- MoS2Se2W in P-6m2: MACE-MPA-0+D3(BJ) (machine-learned potential) (remark: without LO-TO splitting) highest Γ-point phonon frequency 467 cm-1
- PtS4Zr in P2/m, -1.6% equibiaxial strain in (100): PBE+D3(BJ) d_max from Zr to its first coordination shell 2.543 angstrom, strain perpendicular to the (100) plane 1.294 %
- MnGeS2 in C2/m, -1.5% biaxial strain in the (001) plane: hybrid DFT (HSE06) largest local spin magnetic moment μ_spin 4.442 μ_B
- CdO6Si2Zn in Cm, ε_biax = +1.5% in the (010) plane, all other strains zero: DFT-PBEsol E_strained − E_unstrained 5.684 meV per atom, average of the two in-plane principal stresses (tension taken as positive) 6.503 GPa
- Ge2Sc2Te5 in P-3m1, -1% equibiaxial strain in (11-20): DFT (LDA) CBM effective mass 0.40 m_0
- CrN2Zr in P-6m2: DFT-PBE (remark: not the ground state) volume 12.8 A^3/atom
- AgAuIn6 in R-3m: DFT-PBEsol (remark: doubtful) density of states within about 0.2 eV of the Fermi energy 0.409 states/eV per atom
- SSeZr, sheet: revTPSS electron affinity 5.21 eV
- CoTi in Pm-3m: DFT-PBE net spin moment 0.44 μB/atom
- Cd2CrO9P2 in Cc: PBE+U a-axis length 13.65 angstrom, unit-cell edge length b 9.015 angstrom, unit cell dimension c 9.092 angstrom, conventional-cell β 131.3 °
- Si3C2Ge in C2221: DFT-PBE volume 13.6 A^3/atom
- CsH2O4Sb in P2_1, ε_biax = -2.25% in the (001) plane, all other strains zero: revPBE CBM effective mass 0.72 m_0
- HfO2 in P42/nmc, +0.75% biaxial strain in the (001) plane: DFT (LDA) E_strained − E_unstrained 2.202 meV per atom, average of the two in-plane principal stresses (tension taken as positive) 4.787 GPa
- AsNb2O8Sb in P1: DFT (LDA) calculated energy band gap 1.69 eV
- Ge2MgO6Zn in R3: DFT-PBEsol calculated direct gap E_g,dir 3.064 eV
- Na3Ag2 in P4/mmm, at 2 GPa: DFT-PBEsol volume 21.9 A^3/atom
- O9ReW2 in P-3m1, +1.6% equibiaxial strain in (0001): PET-MAD-S 1.6 (machine-learned potential) E_strained − E_unstrained 6.234 meV per atom, average of the two in-plane principal stresses (tension taken as positive) 4.579 GPa
- LaRh2InSn in I4mm: MACE-MPA-0 (machine-learned potential) shear modulus (VRH average) 12.90 GPa, aggregate Young's modulus Y (VRH) 36.31 GPa, C11 74.26 GPa, C12 48.86 GPa, C13 68.97 GPa, C33 109.9 GPa
- O2Si in P2_12_12_1, -1.5% equibiaxial strain in (100): Vashishta (force field) volume 13.2 A^3/atom; vs measured: unstrained O2Si (P212121): volume = 15.57 Å³/atom (diffraction)
- NbPtSe2Te2 in P2/m: PW91 (remark: doubtful: it includes the strain energy of another functional's geometry) E_form -0.36 eV atom⁻¹
- BiK2NbO6 in Fm-3m: DFT-PBE longitudinal wave speed c_L in a polycrystal 6.716 km/s, polycrystalline transverse sound velocity 4.042 km/s, θ_D from elastic constants 551.8 K
- Ga2LiNaSe4 in C222_1, +1% axial strain in the [010] direction: DFT-PBEsol a-axis length 9.204 angstrom, unit-cell edge length b 9.746 angstrom, unit cell dimension c 9.132 angstrom, density ρ 3.935 g/cc, ⟨d_NN⟩ 2.463 angstrom, minimum first-shell coordination distance d_min of Li 2.555 angstrom
- NbRu2Ta in P4/mmm, +2.25% equibiaxial strain in (001): PBEsol+SOC density of states within about 0.2 eV of the Fermi energy 0.991 states/eV per atom
- Al2AsBi2In in Cm: DFT-PBEsol E_form -0.03 eV atom⁻¹
- GaLiSSe in P3m1: PBE+D3(BJ) density of states within about 0.2 eV of the Fermi energy 0.190 states/eV per atom
- CdMnO6Ti2 in R3, ε_biax = +1.5% in the (0001) plane, all other strains zero: LDA+U net spin moment 0.50 μB/atom
- MoNb2W2 in I4/mmm, +3% equibiaxial strain in (001): DFT-PBE volume 17.5 A^3/atom
- alpha-PbO2-type O2Sn in Pbcn: DFT-PBE compression modulus 152 GPa; vs measured: bulk modulus = 208 GPa (powder, X-ray diffraction in a diamond anvil cell)
- PbGeO2 in Cm: HSE06@PBE calculated direct gap E_g,dir 2.450 eV
- In4Pd3Sn in P4mm: PBE+D3(BJ) volume 19.8 A^3/atom
- La3LuO6 in P3m1: DFT-PBE calculated energy band gap 3.94 eV
- Ga2TeSe in P63mc, +1.5% biaxial strain in the (0001) plane: DFT (LDA) volume 26.7 A^3/atom